Within PET-MAD-S 1.6+D3(BJ) (machine-learned potential), rock-salt ZnO [Fm-3m] (-0.5% biaxial strain in the (001) plane) is found to have a lowest optical phonon at the zone centre (negative if imaginary) of 251.4 cm⁻¹.
wurtzite CuCl [P63mc] was studied in PBE+D3(BJ), where its lowest optical phonon at the zone centre (negative if imaginary) equals 29.29 cm⁻¹.
Within DFT-PBEsol, grattarolaite (Fe$_3$PO$_7$) (remark: not the ground state) is found to have a volume of 11.8 Å³ per atom. As measured, it has a volume of 11.54 Å³/atom (diffraction).
ordered ZnSe$_{0.5}$Te$_{0.5}$ [P3m1] (-3.6% [0001] uniaxial strain, lateral dimensions fixed) was studied in DFT-PBE, where its hole mass (harmonic mean over directions) equals 0.258 m_e, its energy relative to the unstrained cell equals 11.44 meV/atom and its uniaxial stress, positive in tension equals -3.765 GPa.
Within DFT-PBE, LuNiGa$_4$ [Cmcm] is found to have a largest spin moment on one atom of 0.000 μB.
La$_2$ScLuO$_6$ [Pm] (-0.5% axial strain in the [001] direction) was studied in DFT-PBE, where its lattice constant a equals 6.172 Å, its lattice constant b equals 3.876 Å, its lattice constant c equals 6.184 Å, its density equals 6.692 g/cm³, its mean distance to the nearest neighbour equals 2.195 Å and its shortest distance from Sc to its first shell of neighbours equals 2.005 Å.
Within LDA (VWN), LaAg$_2$ [Imma] (biaxially strained by +3% in the (010) plane) is found to have a density of states within about 0.2 eV of the Fermi level of 0.907 states/eV per atom.
Within GFN1-xTB (tight binding), Ni3Si [Pm-3m] (+1% biaxial strain in the (001) plane) is found to have a lowest optical phonon at the zone centre (negative if imaginary) of -61.95 cm⁻¹.
Zr$_2$Cd [I4/mmm] was studied in PET-OMAD-S (machine-learned potential), where its volume equals 21.3 Å³ per atom.
Within Stillinger-Weber (force field), ordered Cd$_{0.5}$Hg$_{0.5}$Te [R3m] (+4.5% axial strain in the [0001] direction) is found to have a volume of 34.5 Å³ per atom.
ordered Sn$_{0.5}$Ge$_{0.5}$ [P6$_3$mc] was studied in DFT-PBE, where its density of states at the Fermi level equals 0.016 states/eV per atom.
sodium iron arsenide [P4/nmm] (biaxially strained by +1.2% in the (001) plane) was studied in DFT-PBEsol, where its density of states within about 0.2 eV of the Fermi level equals 0.487 states/eV per atom, its energy relative to the unstrained cell equals 1.796 meV/atom and its mean in-plane stress, positive in tension equals 1.526 GPa.
Within DFT-PBEsol, LaZn5 [P6/mmm] is found to have a formation energy of -0.31 eV per atom. Experiment gives it a formation enthalpy of -188.4 kJ/mol (powder, 298 K, solution calorimetry in liquid tin).
Sc$_2$GaN$_3$ [Immm] was studied in DFT-PBE, where its calculated smallest direct gap equals 1.710 eV.
Al$_2$SnO$_5$ [Pnma] was studied in DFT-PBEsol, where its hole mass (harmonic mean over directions) equals 3.990 m_e.
manganese gallium nitride [Pm$\bar{3}$m] (biaxially strained by +1% in the (001) plane) was studied in DFT-PBE, where its volume equals 10.9 Å³ per atom. When unstrained Mn3GaN (Pm-3m) is measured, the volume is 11.85 Å³/atom (diffraction).